Calculations on Pd3Ag intermetallic (space group I4/mmm) with HISS yield a volume of 16 Å³/atom.
Calculations on the rubidium actinium bismuth sulfide Rb2AcBiS4 (space group P2/m) (P = 6 GPa) with PBEsol yield a volume of 27 Å³/atom.
With PBEsol, we obtain for the scandium sulfide ScS2 (space group C2/m) a volume of 19 Å³/atom.
With r2SCAN, we obtain for K2SnCl2I4 (space group C2/m) a volume of 38 Å³/atom.
Calculations on TaW4Mo (space group Cmm2) with EAM (force field) yield a volume of 16 Å³/atom.
With r2SCAN, we obtain for NbAu2 (space group Immm) a volume of 17 Å³/atom. Measurements on NbAu2 (P6/mmm) find a volume of 16.69 Å³/atom (diffraction).
Calculations on YO2 (space group Immm) with r2SCAN yield a volume of 14 Å³/atom. As measured, YO2 (P21/c) has a volume of 17.16 Å³/atom (diffraction).
Calculations on V2TiSiC4 (space group P3m1) (under uniaxial strain of +1.5% in the [0001] direction) with MACE-MPA-0 (machine-learned potential) yield a volume of 12 Å³/atom.
With HSE06, we obtain for NbRh intermetallic (space group P2/m) a volume of 15 Å³/atom. In the lab, NbRh (P4/mmm) shows a volume of 15.38 Å³/atom (diffraction).
Calculations on Ti5Mo intermetallic (space group Cmmm) with r2SCAN yield a volume of 17 Å³/atom.
Calculations on Cs6Au4BrCl (space group I4/mmm) with r2SCAN+SOC yield a volume of 39 Å³/atom.
Calculations on B4 MgS with LDA yield a volume of 22 Å³/atom. Measurements on MgS (Fm-3m) find a volume of 17.61 Å³/atom (diffraction).
Calculations on Cu2SiS3 (space group Imm2) (ε_biax = -1.5% in the (010) plane) with PBEsol yield a volume of 17 Å³/atom.
With HSE06, we obtain for thortveitite (Sc2Si2O7) (space group C2/m) (ε_biax = +3% in the (100) plane) a volume of 12 Å³/atom. In experiments on unstrained Sc2Si2O7 (C2/m), the volume is 11.47 Å³/atom (diffraction).
Calculations on the lanthanum copper tin germanide LaCu2SnGe (space group I4mm) with AM05 yield a volume of 19 Å³/atom.
Calculations on K4H2ClBr (space group P2/m) (P = 6 GPa) with LAK yield a volume of 22 Å³/atom.
With r2SCAN, we obtain for Cs2NaZnF6 (space group Fm-3m) (at 4 GPa) a volume of 15 Å³/atom.
Calculations on zircon-type ScVO4 (space group I41/amd) with MACE-MPA-0 (machine-learned potential) yield a volume of 12 Å³/atom. Experiment gives it a volume of 11.79 Å³/atom (296 K, diffraction).
With r2SCAN, we obtain for the yttrium vanadium oxide YVO4 (space group P4/nbm) a volume of 12 Å³/atom. Measurements on YVO4 (I41/amd) find a volume of 13.28 Å³/atom (diffraction).
With r2SCAN, we obtain for the yttrium titanium oxide YTiO (space group P4/nmm) a volume of 15 Å³/atom.
With HSEsol+SOC, we obtain for Ga2AlInAs3Sb (space group Cm) (-1% biaxial strain in the (100) plane) a volume of 25 Å³/atom.
Calculations on Y2SH4 (space group R-3m) with r2SCAN yield a volume of 12 Å³/atom.
Calculations on Sn3P4 (space group P-43m) with r2SCAN yield a volume of 25 Å³/atom.
Calculations on Ca2Cu2PAs (space group P-6m2) with HISS yield a volume of 19 Å³/atom.
Calculations on GaTeI (space group P-1) with LDA yield a volume of 33 Å³/atom.
With r2SCAN, we obtain for the vanadium copper nitride V3CuN (space group Pm-3m) a volume of 12 Å³/atom.
Calculations on uzonite (As4S5) with r2SCAN+D3(BJ) yield a volume of 25 Å³/atom. When it is measured, the volume is 25.16 Å³/atom (diffraction).
Calculations on CdHg5S4Te2 (space group P3m1) (under uniaxial strain of +1% in the [11-20] direction) with Stillinger-Weber (force field) yield a volume of 28 Å³/atom.
With GFN1-xTB (tight binding), we obtain for TiSi3C4 (space group Amm2) (ε_biax = +1% in the (001) plane) a volume of 11 Å³/atom.
With OFR2, we obtain for chalcopyrite AgAlS2 (space group I-42d) (P = 0.5 GPa) a volume of 21 Å³/atom. Experimentally, AgAlS2 (I-42d) at ambient pressure has a volume of 20.80 Å³/atom (diffraction).
Calculations on the hafnium selenide HfSe (space group P63/mmc) with PBEsol yield a volume of 19 Å³/atom.
Calculations on Cr2Sn intermetallic (space group I4/mmm) with PET-OMat-S (machine-learned potential) yield a volume of 15 Å³/atom.